DFT results

Within r2SCAN meta-GGA, AcCd2 (No. 191) (remark: the magnetic order is undecided) is found to have a largest atomic moment of 0.03 μB, a magnetisation of 0.01 T, a size of the spin polarisation at Fermi level of 9 % and a lead of parallel spins over the best other order of 0.4 meV per magnetic atom.
Na2CuTiO4 (No. 2) was studied in HSE06, on the structure from r2SCAN, of the electrons alone, at long wavelengths, where its refractive index equals 1.983 and its birefringence equals 0.439.
Experimentally, GeTe (R3m) has a density of 6.2 g/cm³ and a cohesive energy of 589 kJ/mol (heats of formation). Within r2SCAN meta-GGA, α-GeTe (No. 160) is found to have a density of 5.94 g/cm³, an energy above competing phases of 36 meV/atom and a cohesive energy of 3.10 eV/atom.
Sr2RuC18H18Br4Cl2 (No. 2) was studied in r2SCAN+rVV10, where its volume equals 11.9 Å³/atom.
Within r2SCAN meta-GGA, MgCu3Zn2 (No. 123) is found to have a magnetic moment of 0.00 μB/atom.
Within a learned potential, harmonic, on a structure that the potential relaxed and DFT didn't, LiPd3H4 (No. 55) is found to have a lowest optical phonon at Γ (negative if imaginary) by a learned potential of 24 cm⁻¹, a highest phonon at Γ without the LO shift by a learned potential of 989 cm⁻¹, a lowest phonon among the waves that double the cell (negative if imaginary) by a learned potential of -66 cm⁻¹, a most imaginary phonon (negative, or 0 if there is none) by a learned potential of -66 cm⁻¹ and a top of the phonon spectrum by a learned potential of 990 cm⁻¹.
Sc2SnSe4 (Pnma) was studied in r2SCAN+rVV10 with the gap of HSE06, with independent particles, where its film's extinction coefficient k at 365 nm equals 1.62 and its film's refractive index n at 365 nm equals 3.46.
Within r2SCAN+U, VO(AsO4) (P4/n) is found to have a calculated band gap of 2.49 eV.
Within r2SCAN+rVV10, SrBeI4(110) surface (No. 141) is found to have a surface energy of 0.21 J/m2.
Within r2SCAN meta-GGA, Tl5Fe8Te10 (No. 87) is found to have a formation energy of -0.20 eV/atom.
In the lab, BiTeI (P3m1) shows a density of 6.91 g/cm³ (experimental density). BiTeI (No. 216) was studied in r2SCAN+rVV10, where its density equals 6.43 g/cm³, its energy above competing phases equals 19 meV/atom and its cohesive energy equals 2.56 eV/atom.
The (01-12) surface of KMg2ScSe2S2 (P-3m1) was studied in r2SCAN meta-GGA, where its surface energy equals 0.49 J/m2.
Experiment gives K2GeTe4 (P21/c) a volume of 37.42 Å³/atom (diffraction). K2GeTe4 (Pnma) was studied in r2SCAN meta-GGA, where its volume equals 36.6 Å³/atom.
TcAlGe (No. 107) (temperature: 300) was studied in r2SCAN meta-GGA, where its lattice thermal conductivity along c at 300 K by the Boltzmann equation in r2SCAN equals 15.11 W/(m K) and its rise in the lattice thermal conductivity in r2SCAN at 300 K with one isotope of each element equals 5.4 %.
Within r2SCAN meta-GGA, ordered ZnSiAs1.5P0.5 (No. 5) is found to have a lattice thermal conductivity along a at 300 K by the Boltzmann equation in r2SCAN of 19.95 W/(m K), a lattice thermal conductivity along b at 300 K by the Boltzmann equation in r2SCAN of 20.56 W/(m K), a lattice thermal conductivity along c at 300 K by the Boltzmann equation in r2SCAN of 21.06 W/(m K), a free path beyond which half of the heat is carried at 300 K by the Boltzmann equation in r2SCAN of 315.5 nm, a mean lattice thermal conductivity with one isotope of each element at 300 K by the Boltzmann equation in r2SCAN of 21.48 W/(m K) and a share of the heat-carrying phonons' scattering that is by four-phonon collisions at 300 K by the Boltzmann equation in r2SCAN of 7.4 %.
Within HSE06 hybrid DFT, SrPd3O4 (No. 223) is found to have a formation energy of -1.19 eV/atom.
Cu2In3Al (P4/nmm) was studied in r2SCAN meta-GGA, where its spin polarisation of the current, negative for the minority spin equals 0.00 %, its lowest plasma frequency of any direction equals 6.83 eV, its highest plasma frequency of any direction equals 7.60 eV, its resistivity times mean free path equals 10.7 10⁻¹⁶ Ω m², its resistivity times mean free path, along the best axis equals 10.0 10⁻¹⁶ Ω m² and its resistivity times mean free path, along the worst axis equals 12.3 10⁻¹⁶ Ω m².
Ni15O16 (No. 2) was studied in r2SCAN meta-GGA, where its density equals 6.66 g/cm³, its energy above competing phases equals 34 meV/atom, its cohesive energy equals 4.85 eV/atom and its states at Fermi level equals 0.35 per eV per atom.
LiZrSe2 (No. 141) was studied in r2SCAN meta-GGA, where its density equals 5.34 g/cm³, its energy above competing phases equals 75 meV/atom, its cohesive energy equals 4.58 eV/atom and its states at Fermi level equals 0.33 per eV per atom.
TlAl3Te5 (No. 155) was studied in HSE06 hybrid DFT, where its calculated band gap equals 2.01 eV.
Within r2SCAN+U, K2CuOsO6 (No. 139) is found to have a bulk modulus of 82 GPa.
Within Boltzmann equation in r2SCAN, high-pressure orthorhombic FeP4 is found to have a share of the lattice thermal conductivity that is tunnelling between modes at 300 K by the Boltzmann equation in r2SCAN of 0.27 %, a ratio of the best direction's lattice thermal conductivity to the worst's at 300 K by the Boltzmann equation in r2SCAN of 1.29, a lattice thermal conductivity in its worst direction at 300 K by the Boltzmann equation in r2SCAN of 31.31 W/(m K), a mean width of the phonons, as a share of their frequency, at 300 K by the Boltzmann equation in r2SCAN of 0.21 % and a mean lattice thermal conductivity in r2SCAN at 300 K of 35.5 W/(m K).
Within derived from AMSET without the carriers' screening of phonons (r2SCAN's bands fitted to HSE06's, with spin-orbit coupling), and from the phonons' Boltzmann equation (r2SCAN+rVV10), CuCdAuSiTe4 (No. 7) is found to have a peak figure of merit with electrons at 300 K for the calculated lattice of 0.33.
Within HSE06+D3, AlSiS3 (No. 36) is found to have a formation energy of -0.94 eV/atom.